Calculated properties

When Er<sub>3</sub>LaS<sub>6</sub> [P2<sub>1</sub>/m, No. 11] is calculated with r2SCAN shifted to the HSE06 gap, the 589 nm refractive index along an indicatrix axis inclined at 3° to a is 2.63, the refractive index along the b axis at 589 nm is 2.66 and the refractive index at 589 nm for light polarized nearly perpendicular to the ab plane is 2.66. We ran r2SCAN+rVV10 on Bi<sub>12</sub>Pd<sub>4</sub>Ba [Im-3, No. 204] and found that its shear modulus G is 18.7 GPa, its E-modulus is 51.4 GPa, its Poisson ratio is 0.38, its ρ<sub>calc</sub> is 10.4 g/cc, its bulk modulus −V(∂P/∂V) is 68.8 GPa and its universal anisotropy index (5G_V/G<sub>R</sub> + K<sub>V</sub>/K<sub>R</sub> − 6) is 1.1. We ran r2SCAN on Ga<sub>2</sub>ZnLa<sub>2</sub> [C2/m, No. 12] and found that its electron occupation of the 4s subshell per gallium atom is 1.2, its centroid of the occupied Ga 4s PDOS (E<sub>F</sub> = 0) is -5.99 eV, its electron occupation of the 4p subshell per gallium atom is 2.4 and its centroid of the occupied Ga 4p PDOS (E<sub>F</sub> = 0) is -1.65 eV. When CoGdSi<sub>3</sub> [I4mm, No. 107] is calculated with r2SCAN, the E<sub>form</sub> is -0.61 eV atom⁻¹. We ran r2SCAN on Al<sub>2</sub>Au<sub>2</sub>Ca [I4/mmm, No. 139] and found that its E<sub>form</sub> is -0.69 eV atom⁻¹. We ran r2SCAN shifted to the HSE06 gap on Hf<sub>2</sub>CrK<sub>2</sub>S<sub>6</sub> [C2/m, No. 12] and found that its refractive index at 589 nm for light polarized nearly perpendicular to the ab plane is 2.23, its refractive index along the b axis at 589 nm is 2.40 and its 589 nm refractive index along an indicatrix axis inclined at 5° to a is 2.80. We ran HSE06 on WMgO<sub>4</sub> [Pbcn, No. 60] and found that its theoretical minimum direct band gap is 4.46 eV, its theoretical energy gap including spin-orbit interaction is 4.36 eV and its theoretical minimum direct band gap with spin-orbit coupling is 4.38 eV. As measured, WMgO4 (wolframite, P2/c) has a band gap of 4.06 eV (direct, optical absorption). As measured, WMgO4 (wolframite, monoclinic, P2/c) has a band gap of 4.06 eV. We ran r2SCAN+U shifted to the HSE06 gap on CoO<sub>2</sub> [C2/m, No. 12] and found that its theoretical E<sub>onset</sub> − E<sub>g</sub> is 0.22 eV, its E<sub>onset</sub> (direct absorption, α = 10/μm) is 2.35 eV, its direct contribution to the absorption coefficient at 589 nm is 0.00 per μm and its limiting efficiency of a 0.5-micrometre-thick solar cell based on the direct absorption spectrum is 14.2 %. We ran r2SCAN shifted to the HSE06 gap on InLi<sub>2</sub>IO<sub>6</sub> [R3, No. 146] and found that its RI (long-wavelength limit) is 1.91, its high-frequency dielectric constant is 3.66, its n at 589 nm is 1.95, its Δn (long-wavelength limit) is 0.005, its optical birefringence at 589 nm is 0.009 and its Abbe number (ν<sub>d</sub>) is 30. When MoO<sub>8</sub>P<sub>2</sub> [Pnma, No. 62] is calculated with r2SCAN shifted to the HSE06 gap, the theoretical E<sub>onset</sub> − E<sub>g</sub> is 0.01 eV, the E<sub>onset</sub> (direct absorption, α = 10/μm) is 2.32 eV, the direct contribution to the absorption coefficient at 589 nm is 0.00 per μm and the limiting efficiency of a 0.5-micrometre-thick solar cell based on the direct absorption spectrum is 16.1 %. We ran r2SCAN on TiSrO<sub>3</sub> [Imma, No. 74] and found that its m<sub>h</sub>* (∥ a) is 1.6 m_0, its m*<sub>h</sub>,∥c is 1.7 m_0 and its m<sub>h</sub>* along b is 2.8 m_0. When AuCaSb [P6<sub>3</sub>mc, No. 186] is calculated with r2SCAN, the real permittivity ε′ at 633 nm is 30 and the Im(ε) at 633 nm is 26.